r²SCAN run on Zn3AgRh2 [Cmmm, no. 65] finished: volume = 13.9 Å³ per atom
PET-OMat-S (machine-learned potential) run on GeSi6C [R3m, no. 160] finished: volume = 18.4 Å³ per atom
SCAN run on Al5Ni2IrRu2 [P4mm, no. 99], -1.5% [100] uniaxial strain finished: density of states within about 0.2 eV of the Fermi level = 0.385 states/eV per atom
DSH run on Li5PS [P4/mmm, no. 123], +1.6% [001] uniaxial strain finished: calculated band gap = 2.51 eV
HSE06+D3(BJ) run on ScSBr [C2/m, no. 12] finished: volume = 26.7 Å³ per atom
PBEsol+DMFT run on ilmenite-type magnesium titanate finished: largest lasting moment of a d shell in the paramagnet = 0.036 μB, largest instantaneous moment of a d shell = 1.168 μB
GGA-PBEsol run on Na2InSbBr6 [R3] finished: elastic constant C33 = 22.83 GPa, elastic constant C44 = 7.45 GPa, highest zone-centre vibration of the computed cell = 166.6 cm⁻¹, Poisson's ratio (Hill average) = 0.366, longitudinal speed of sound in a polycrystal = 2.467 km/s, transverse speed of sound in a polycrystal = 1.134 km/s
LAK run on SnInIr2 [P4/mmm, no. 123] finished: volume = 17.5 Å³ per atom
r²SCAN run on KNS3 [R3m, no. 160] finished: lattice constant a = 6.611 Å, lattice constant c = 9.596 Å, density = 2.048 g/cm³, mean distance to the nearest neighbour = 1.985 Å, mean distance from K to its 16 nearest neighbours = 3.558 Å
DFT-LDA run on Ga2SbBi [I-42d, no. 122] finished: density of states within about 0.2 eV of the Fermi level = 0.031 states/eV per atom
r²SCAN run on CrB-type nickel monoboride finished: volume = 7.9 Å³ per atom [expt.: volume 8.02 Å³/atom (diffraction)]
GGA-PBEsol run on ZnCd3S4 [R3m, no. 160] finished: volume = 23.4 Å³ per atom
HSEsol run on Ru2MoZr3Si3 [Amm2, no. 38] finished: calculated band gap = 0.00 eV
HSE03 run on Li2CaMg3Au6 [Cmmm] finished: calculated band gap = 0.00 eV
GGA-PBEsol run on AlInP2 [I-42d, no. 122], (001) biaxial strain, ε = -3% finished: energy relative to the unstrained cell = 14.86 meV/atom, mean in-plane stress, positive in tension = -3.509 GPa
GGA-PBEsol run on Al2InP2As [Imm2, no. 44] (remark: without LO-TO splitting) finished: highest zone-center phonon frequency = 429 cm⁻¹
OFR2 run on PtAg3 [Pm-3m] finished: volume = 16.2 Å³ per atom
PET-MAD-S 1.6 (machine-learned potential) run on Ge2SiC [Pmm2, no. 25], (001) biaxial strain, ε = +3% (remark: doubtful: it relaxed to a cell whose proportions differ from the given one's by over 8%) finished: energy relative to the unstrained cell = 16.17 meV/atom, mean in-plane stress, positive in tension = 5.259 GPa
HSE06+BSE run on H4PbNCl3 [R3], +3.38% shear strain between [1-100] and [0001] finished: refractive index at 589 nm with excitons = 2.264
HSE06+BSE run on GaPO4 [C2221] finished: binding energy of the lowest direct exciton = 1.136 eV, refractive index at 589 nm with excitons = 1.642 [expt.: GaPO4 (cristobalite type): refractive index 1.56 (at 589 nm)]
PET-OMat-S (machine-learned potential) run on Al2Ga4P3As3 [P-4m2, no. 115], +4.5% [100] uniaxial strain finished: energy relative to the unstrained cell = 14.45 meV/atom, uniaxial stress, positive in tension = 4.560 GPa
r²SCAN run on Si5Ge3Sn2 [R3m, no. 160], pressurized to 2 GPa finished: lowest optical phonon at the zone centre (negative if imaginary) = 41.47 cm⁻¹
AM05 run on ZrAl2 [P6/mmm] finished: volume = 17.7 Å³ per atom
r²SCAN run on tetragonal diplatinum silicide finished: volume = 15.4 Å³ per atom [expt.: volume 15.49 Å³/atom (diffraction)]
mBEEF run on TaZr2Si2 [P4/mbm, no. 127] finished: volume = 17.3 Å³ per atom
PET-OMat-S (machine-learned potential) run on GaB3PAs3 [Cm, no. 8] finished: formation energy = -0.02 eV per atom
r²SCAN run on BaGd2O3 [C2/m] finished: density of states within about 0.4 eV of the Fermi level = 0.403 states/eV per atom, shear modulus (Hill average) = 69.37 GPa, Young's modulus (Hill average) = 170.9 GPa, largest spin moment on one atom = 6.967 μB, Poisson's ratio (Hill average) = 0.232, longitudinal speed of sound in a polycrystal = 4.851 km/s
PET-OMat-S (machine-learned potential) run on NiRhLaCa [Amm2, no. 38] finished: bulk modulus = 51 GPa
MACE-MPA-0 (machine-learned potential) run on HfTaW2Si2 [Fmm2] finished: lowest optical phonon at the zone centre (negative if imaginary) = 84.21 cm⁻¹
optB88-vdW run on SnPd2La2 [Immm, no. 71] finished: density of states within about 0.2 eV of the Fermi level = 0.414 states/eV per atom
GGA-PBEsol run on Li2AgSbS4 [I-42m] finished: formation energy = -0.61 eV per atom
r²SCAN run on CuMgSrSi2 [I-4m2, no. 119], constrained to the SrMgAuSi2 lattice finished: resistivity at 300 K = 14.8 μΩ cm